Computed values

## rocksalt CsH (Fm$\bar{3}$m)
AM05 results
elastic stiffness coefficient c$_{33}$: 20.4 GPa
elastic stiffness coefficient c$_{44}$: 5.8 GPa
elastic stiffness coefficient c$_{66}$: 5.8 GPa

## zincblende ClCu
rev-vdW-DF2 results
elastic stiffness coefficient c$_{33}$: 60.0 GPa
elastic stiffness coefficient c$_{44}$: 11.5 GPa
elastic stiffness coefficient c$_{66}$: 11.5 GPa
observed: C44 14.5 GPa (cubic)

## AsCNb$_2$ MAX phase
optB88-vdW results
elastic stiffness coefficient c$_{33}$: 342 GPa
elastic stiffness coefficient c$_{44}$: 162 GPa
elastic stiffness coefficient c$_{66}$: 108 GPa

## tephroite (Mn$_2$O$_4$Si)
optB86b-vdW results
elastic stiffness coefficient c$_{33}$: 237 GPa
elastic stiffness coefficient c$_{44}$: 41.2 GPa
elastic stiffness coefficient c$_{66}$: 32.6 GPa

## Si$_2$Zr (Cmcm)
vdW-DF3-opt2 results
elastic stiffness coefficient c$_{33}$: 282 GPa
elastic stiffness coefficient c$_{44}$: 107 GPa
elastic stiffness coefficient c$_{66}$: 110 GPa

## BBe$_4$ (P4/nmm)
PBEsol results
elastic stiffness coefficient c$_{33}$: 316 GPa
elastic stiffness coefficient c$_{44}$: 175 GPa
elastic stiffness coefficient c$_{66}$: 110 GPa

## post-perovskite CaIrO$_3$
optB88-vdW results
elastic stiffness coefficient c$_{33}$: 339 GPa
elastic stiffness coefficient c$_{44}$: 64.7 GPa
elastic stiffness coefficient c$_{66}$: 74.8 GPa

## cubic RbBH4 (F-43m)
r2SCAN+rVV10 results
elastic stiffness coefficient c$_{33}$: 40.5 GPa
elastic stiffness coefficient c$_{44}$: 5.9 GPa
elastic stiffness coefficient c$_{66}$: 5.9 GPa

## ClCrO (Pmmn)
PBE+D3 results
elastic stiffness coefficient c$_{33}$: 27.2 GPa
elastic stiffness coefficient c$_{44}$: 11.5 GPa
elastic stiffness coefficient c$_{66}$: 43.9 GPa

## half-Heusler BiLaPd
revPBE+D3 results
elastic stiffness coefficient c$_{33}$: 142 GPa
elastic stiffness coefficient c$_{44}$: 31.4 GPa
elastic stiffness coefficient c$_{66}$: 31.4 GPa

## Rb2CuCl4 (Cmce)
HSE06+D3 results
elastic stiffness coefficient c$_{33}$: 33.2 GPa
elastic stiffness coefficient c$_{44}$: 15.7 GPa
elastic stiffness coefficient c$_{66}$: 3.8 GPa

## fluorite CdF$_2$
optB88-vdW results
elastic stiffness coefficient c$_{33}$: 175 GPa
elastic stiffness coefficient c$_{44}$: 19.6 GPa
elastic stiffness coefficient c$_{66}$: 19.6 GPa
observed: C44 21.8 GPa (cubic)

## hexagonal close-packed Lu
r2SCAN+D4 results
elastic stiffness coefficient c$_{33}$: 103 GPa
elastic stiffness coefficient c$_{44}$: 36.6 GPa
elastic stiffness coefficient c$_{66}$: 33.3 GPa
observed: C33 80.9 GPa (single crystal), C44 26.79 GPa (hcp, single crystal, 300 K), C66 27.1 GPa (hcp, single crystal, 300.1 K)

## alpha-As2Te3 (C2/m)
vdW-DF-cx results
elastic stiffness coefficient c$_{33}$: 53.9 GPa
elastic stiffness coefficient c$_{44}$: 49.1 GPa
elastic stiffness coefficient c$_{66}$: 19.4 GPa

## Mg2Pb (Fm-3m)
r2SCAN+rVV10 results
elastic stiffness coefficient c$_{33}$: 81.4 GPa
elastic stiffness coefficient c$_{44}$: 37.1 GPa
elastic stiffness coefficient c$_{66}$: 37.1 GPa
observed: C44 30.9 GPa

## monoclinic Cu$_2$GeS$_3$
PBE0 results
elastic stiffness coefficient c$_{33}$: 137 GPa
elastic stiffness coefficient c$_{44}$: 31.2 GPa
elastic stiffness coefficient c$_{66}$: 39.2 GPa

## Cl$_4$Cs$_2$Cu (Pnma)
r2SCAN+D4 results
elastic stiffness coefficient c$_{33}$: 26.5 GPa
elastic stiffness coefficient c$_{44}$: 2.2 GPa
elastic stiffness coefficient c$_{66}$: 4.4 GPa

## rutile FeF2 (P42/mnm)
rVV10 results
elastic stiffness coefficient c$_{33}$: 169 GPa
elastic stiffness coefficient c$_{44}$: 32.1 GPa
elastic stiffness coefficient c$_{66}$: 73.5 GPa
observed: C33 184 GPa (1.5 K)

## zincblende TeZn
vdW-DF3-opt2 results
elastic stiffness coefficient c$_{33}$: 65.8 GPa
elastic stiffness coefficient c$_{44}$: 30.3 GPa
elastic stiffness coefficient c$_{66}$: 30.3 GPa
observed: C44 31.2 GPa (cubic)

## A15 V3Ge (Pm-3n)
AM05 results
elastic stiffness coefficient c$_{33}$: 254 GPa
elastic stiffness coefficient c$_{44}$: 60.4 GPa
elastic stiffness coefficient c$_{66}$: 60.4 GPa
observed: C44 70 GPa (A15)

## B2 MgY
vdW-DF3-opt2 results
elastic stiffness coefficient c$_{33}$: 52.5 GPa
elastic stiffness coefficient c$_{44}$: 39.3 GPa
elastic stiffness coefficient c$_{66}$: 39.3 GPa
observed: C44 39 GPa

## NdPO4 (P21/c)
vdW-DF3-opt2 results
elastic stiffness coefficient c$_{33}$: 206 GPa
elastic stiffness coefficient c$_{44}$: 56.4 GPa
elastic stiffness coefficient c$_{66}$: 52.5 GPa

## cubic AgBiBr$_6$Cs$_2$
LDA results
elastic stiffness coefficient c$_{33}$: 59.1 GPa
elastic stiffness coefficient c$_{44}$: 7.7 GPa
elastic stiffness coefficient c$_{66}$: 7.7 GPa
observed: C44 8.56 GPa (single crystal, inelastic X-ray scattering)

## B$_4$W (P6$_3$/mmc)
vdW-DF2 results
elastic stiffness coefficient c$_{33}$: 891 GPa
elastic stiffness coefficient c$_{44}$: 104 GPa
elastic stiffness coefficient c$_{66}$: 202 GPa